Computed values

## Cr1 O2 Pt1 (C2/m, monoclinic), +3.6% strain applied along the [001] axis
MACE-MPA-0 (machine-learned potential) results
remark: doubtful: it relaxed to a cell whose proportions differ from the given one's by over 8%
E(ε) − E(0): 15.40 meV atom⁻¹
uniaxial normal stress (compression negative): 12.40 GPa

## monoclinic cobalt monogermanide
DFT-PBE results
mean density of states in a window of roughly ±0.2 eV centred on E_F: 0.558 states/eV per atom

## 4H-Ag (P63/mmc), started as P63/mmc
DFT-PBEsol results
Θ_D (elastic): 234.7 K
experiment: Ag (Fm-3m): Debye temperature = 225 K (compiled low-temperature limit)

## ordered Mg₀.₅Zn₀.₅O (Cm, monoclinic), Cm site ordering, fraction of unlike pairs = 44%
rigid-ion Morse (force field) results
atomic volume: 11.8 Å^3/atom